Computed values

Ag5Ga2 (P-1)
functional: DFT-PBEsol
calculated electronic band gap: 0.0 eV

Ag3CuS2 (I4_1/a), (001) in-plane biaxial strain of -1.6%
functional: DFT-HSE06
calculated electronic band gap: 1.9 eV
expt.: Ag3CuS2 (I41/amd): optical gap 1.05 eV (at room temperature, by diffuse reflectance, on a powder)

VRu (Imma)
functional: BEEF-vdW
calculated electronic band gap: 0.0 eV
expt.: VRu (CsCl type, Pm-3m): band gap 0 eV (a metal, no gap)

Sr2MgO2I2 (C2/m)
functional: DFT-HSE06
calculated electronic band gap: 4.5 eV

Rb2PdSSe (C2/m), C2/m-ordered, unlike-pair fraction 100%
functional: DFT-HSE06
calculated electronic band gap: 2.1 eV

Pd12AuSn3 (P4/mmm), +2% uniaxial strain along [001], other dimensions held
functional: DFT-PBEsol
calculated electronic band gap: 0.0 eV

CaAuAs (P6_3mc)
functional: DFT-HSE06
calculated electronic band gap: 0.0 eV

C5H10N2NiO8 (P-1)
functional: PBEsol+DMFT
calculated electronic band gap: 3.4 eV

In3HfRh8 (P3m1)
functional: r²SCAN+SOC
calculated electronic band gap: 0.0 eV

Ca2Co2Cu (Immm), ++− spin pattern
functional: HSE12s
calculated electronic band gap: 0.0 eV

CuFeBi (P4/nmm), +0.8% axial strain in the [001] direction
functional: PBEsol+SOC
calculated electronic band gap: 0.0 eV

MnAg5Al (P4/mmm)
functional: AM05
calculated electronic band gap: 0.0 eV

Zn4SeSTe2 (Aem2)
functional: DFT-HSE06
calculated electronic band gap: 2.2 eV

InGaS3 (P6_1), P = 1.5 GPa
functional: M08-SO
calculated electronic band gap: 5.2 eV
expt.: InGaS3 (P61) at ambient pressure: band gap 2.73 eV (imaging spectroscopic ellipsometry)

GeH4 (C2/c), at 2 GPa
functional: HSE06+D3(BJ)
calculated electronic band gap: 6.1 eV

Cd3HgS4 (Amm2)
functional: DFT-r2SCAN
calculated electronic band gap: 1.1 eV